First-principles data

Li3P (space group P6/mmm, hexagonal) by PBE -> lowest ω_opt(Γ) (< 0 if imaginary) 53.16 cm-1, direction-averaged optical dielectric constant 5.147, static refractive index n(0) averaged over directions 2.269
KTiSSe (space group Pmm2, orthorhombic) by PBE -> density of states within about 0.2 eV of the Fermi energy 0.567 states/eV per atom, mean Fermi velocity ⟨vF⟩ 1.233 10⁵ m/s, spin polarization near EF 93.27 %, maximum site-projected spin moment 1.188 Bohr magnetons
RhCo (space group P-6m2, hexagonal) by r²SCAN+rVV10 -> net magnetic moment μ 1.32 μB per atom
Ba3ZrTi2O9 (space group Pmm2, orthorhombic), (001) biaxial strain, ε∥ = +3.6%, ε⊥ = 0 by r²SCAN -> CBM effective mass 0.88 m₀
KHF2 (space group I4/mcm, tetragonal), uniaxial strain ε = -0.75% along [100] by LDA -> lattice parameter c 6.519 Å, density 2.679 g/cm^3, average distance from each atom to its closest neighbor 1.517 Å, shortest F nearest-neighbour distance 1.143 Å, first-shell F bond distance (max.) 1.143 Å, mean transverse strain ε_trans 0.250 % [lab value: unstrained KHF2 (I4/mcm): density = 2.37 g/cm³; unstrained KHF2 (tetragonal, I4/mcm): a = 5.67, c = 6.81 Å]
HfSiC2 (space group P6_3mc, hexagonal), +0.5% (10-10) biaxial strain by r²SCAN -> calculated smallest valence-to-conduction band gap at the same k-point 1.363 eV
CuPt-ordered Ga2AsSb (space group R3m), -3% uniaxial strain along [0001] by r²SCAN -> lattice constant a 4.204 Å, lattice parameter c 19.87 Å, density 5.506 g/cm^3, average distance from each atom to its closest neighbor 2.488 Å, shortest As nearest-neighbour distance 2.420 Å, first-shell As bond distance (max.) 2.526 Å
MoRe (space group Cmmm) by r²SCAN -> density of states within about 0.2 eV of the Fermi energy 0.840 states/eV per atom, mean Fermi velocity ⟨vF⟩ 7.346 10⁵ m/s
moissanite-6H (SiC), +0.5% (0001) biaxial strain by Tersoff (force field) -> average volume per atom 9.9 Å^3/atom [lab value: unstrained SiC (6-layer polytype, P63mc): volume = 10.36 Å³/atom (diffraction)]
LiAsO3 (space group R-3c), +0.5% biaxial strain in the (0001) plane by GLLB-SC -> CBM effective mass 0.55 m₀
TaTi2RuO8 (space group Pmmm, orthorhombic) by PBEsol -> formation energy per atom -2.54 eV/atom
GeTiO4 (space group F-43m, cubic) by PBEsol (remark: without LO-TO splitting) -> highest phonon wavenumber at q = 0 (without LO–TO splitting) 1018 cm-1
L12 Fe3Ga (space group Pm-3m, cubic) by LAK -> net magnetic moment μ 1.87 μB per atom
FeI2, sheet, +2% uniaxial strain along a shortest lattice vector by LDA -> density of states within about 0.2 eV of the Fermi energy 1.345 states/eV per atom, spin polarization near EF -96.19 %, maximum site-projected spin moment 3.234 Bohr magnetons
FeNi2TeO6 (space group R3, rhombohedral) by HSE06 (remark: not the ground state) -> net magnetic moment μ 0.80 μB per atom
AgCrS2 (space group C2/m, monoclinic), +2.4% (001) biaxial strain by AM05 -> net magnetic moment μ 0.00 μB per atom